1. MgI2, isolated sheet: DFT (PBEsol) average two-dimensional elastic modulus E_2D 29.00 N/m
2. zinc-blende GaAs in F-43m: PBE+D3 bulk elastic modulus 64 GPa; vs expt.: bulk modulus 78.4 GPa (zincblende)
3. In2AlAs3 in Pm, -1.2% uniaxial strain along [100]: DFT (PBE) hole eff. mass (directional harmonic avg.) 0.070 m₀
4. Y2ScInN4 in Cm: DFT (PBE) mean atomic volume 14 Å3/atom
5. BaTi2O5 in C2: DFT (PBEsol) mean atomic volume 13 Å3/atom; vs expt.: volume 12.70 Å³/atom (293 K, diffraction)
6. Co in Fm-3m: CHGNet 0.3.0 (machine-learned potential) bulk elastic modulus 121 GPa; vs expt.: bulk modulus 187 GPa (fcc)
7. Hf2TiNiSi8 in Pm: PET-OMat-S (machine-learned potential) bulk elastic modulus 110 GPa
8. Ta2NbMoSe8 in Imm2: r2SCAN+rVV10 (remark: doubtful) average DOS within approximately ±0.4 eV of the Fermi level 0.553 states/eV per atom
9. Co2PtSi6 in P-3m1, on the lattice of Co2NiSi6: DFT (PBE) average DOS within approximately ±0.2 eV of the Fermi level 0.218 states/eV per atom
10. MgZnO2 in P4/mmm, -3% biaxial strain in the (001) plane: DFT (PBEsol) E_strain 18.33 meV per atom, mean biaxial stress (tension positive) -10.84 GPa
11. Ge2N2O in Cmc21, -1% biaxial strain in the (100) plane: PET-MAD-S 1.6 (machine-learned potential) mean atomic volume 14 Å3/atom; vs expt.: unstrained Ge2N2O (Cmc21): volume 13.68 Å³/atom (diffraction)
12. Mg2GeSiO6 in R3, R3 order with 12% unlike pairs: DFT (r2SCAN) (remark: doubtful: it includes the strain energy of another functional's geometry) E − E(R3 order, 25% unlike pairs) 126.7 meV per atom
13. SbVSe4 in P-6m2: r2SCAN+rVV10 calculated electronic band gap 0.0 eV
14. W3Mo2N5 in P-6m2: PET-MAD-S 1.6 (machine-learned potential) mean atomic volume 10 Å3/atom
15. wolframite-type MgWO4, -1% biaxial strain in the (010) plane: DFT (r2SCAN) CBM effective mass 2.08 m₀
16. TaZrC in P3m1: MACE-MPA-0 (machine-learned potential) enthalpy of formation -0.6 eV/atom
17. Au2BiS3 in P21/c, on the lattice of Cu2BiS3: DFT (PBE) calculated electronic band gap 0.5 eV
18. Mo3WS8 in Imm2: PET-OMAD-S+D3(BJ) (machine-learned potential) VRH shear modulus G 52.07 GPa, aggregate Young's modulus Y (VRH) 128.9 GPa, Hill-averaged Poisson ratio 0.238
19. RbAu3S2 in C2/m, -0.75% uniaxial strain along [010]: DFT (PBE) mean atomic volume 30 Å3/atom
20. Ga5ScN6 in Cm: DFT (PBEsol) mean bond length between the Sc site and its 4 nearest neighbours 2.064 angstrom
21. WO3 in Pm-3m, -3% uniaxial strain along [110]: DFT (PBE) E_strain 9.161 meV per atom, axial stress under uniaxial loading (tensile positive) -6.820 GPa
22. WMo in Cmmm, +2% biaxial strain in the (001) plane, other dimensions held: DFT (LDA) E_strain 26.23 meV per atom, mean biaxial stress (tension positive) 13.07 GPa
23. Pb6SnSe7 in I4/mmm: DFT (PBE) mean atomic volume 30 Å3/atom
24. rock-salt MoC, at 3 GPa: RPBE average DOS within approximately ±0.2 eV of the Fermi level 0.644 states/eV per atom, mean magnitude of the group velocity on the Fermi surface 5.802 10⁵ m/s